Computed values

At the r2SCAN level, S substituting for Se (site 4 of 7) in a sheet of Pt4Se7Te (1 in 14) shows a calculated largest E_g near the Fermi energy of 0.312 eV and a calculated occupied-unoccupied gap of 0.312 eV. According to HSE06@PBE, a neutral missing S atom (v(S)) (site 3 of 5) in ZrSn₄S₁₀ (P3̄m1) (45-atom supercell) has a calculated largest E_g near the Fermi energy of 1.530 eV and a calculated occupied-unoccupied gap of 1.530 eV. Experimentally, undoped LiO (P63/mmc) has an optical gap of 3.0 eV (powder, 295 K, UV/Vis diffuse reflectance). According to PBE, a neutral missing Li atom (v(Li)) (site 2 of 2) in Föppl-structure LiO (32-atom supercell) has a calculated largest E_g near the Fermi energy of 2.015 eV and a calculated occupied-unoccupied gap of 0.000 eV. Experiment gives undoped MgO (NaCl type, Fm-3m) a band gap of 8.0 eV. At the LAK level, a neutral H interstitial in MgO (P42/mnm) (32-atom cell) shows a calculated largest E_g near the Fermi energy of 4.193 eV and a calculated occupied-unoccupied gap of 0.000 eV. At the HSE06+D3(BJ)-ATM level, a Zr-for-Ti substitution (Zr(Ti)) in HfTiCl₈ (P2) (1 of 4 replaced) shows a calculated largest E_g near the Fermi energy of 3.725 eV and a calculated occupied-unoccupied gap of 3.725 eV. At the PBEsol level, Ge substituting for As (next to 3 Al and 1 Ga) in GaAlAs2 (Pmn21) (1 in 16) shows a calculated largest E_g near the Fermi energy of 0.973 eV and a calculated occupied-unoccupied gap of 0.000 eV. Experiment gives unstrained WS2 (P63/mmc) a band gap of 1.35 eV (indirect, bulk). According to HSE06, 2H-WS₂ (P6₃/mmc) (biaxially strained by +2.4% in the (0001) plane) has a calculated largest E_g near the Fermi energy of 1.326 eV and a calculated occupied-unoccupied gap of 1.326 eV. According to PBEsol, a neutral Ga-on-Al antisite (site 1 of 4) in InGa3Al4N8 (Pm) (32-atom cell) has a calculated largest E_g near the Fermi energy of 2.111 eV and a calculated occupied-unoccupied gap of 2.111 eV. In the lab, SnSSe (alloy, P-3m1) shows a band gap of 1.59 eV (nanostructure, diffuse reflectance). At the r²SCAN0 level, a neutral missing S atom (v(S)) (site 2 of 2) in SnSSe (P3m1) (24-atom supercell) shows a calculated largest E_g near the Fermi energy of 1.745 eV and a calculated occupied-unoccupied gap of 1.745 eV. At the PBE0@PBE level, W₂Se₃Te (P3m1) shows a calculated largest E_g near the Fermi energy of 1.948 eV and a calculated occupied-unoccupied gap of 1.948 eV. According to HSE06@PBE, a neutral missing S atom (v(S)) (site 1 of 3) in a sheet of Bi₂Sb₂SeS₃Te₂ (20-atom supercell) has a calculated largest E_g near the Fermi energy of 0.827 eV and a calculated occupied-unoccupied gap of 0.827 eV. When undoped Cs3Sb2Cl9 (P321) is measured, the optical gap is 2.86 eV (single crystal, 295 K, UV-vis absorption edge). At the HSE06 level, Bi substituting for Sb in alpha-Cs3Sb2Cl9 (P321) (1 in 4) shows a calculated largest E_g near the Fermi energy of 3.016 eV and a calculated occupied-unoccupied gap of 3.016 eV.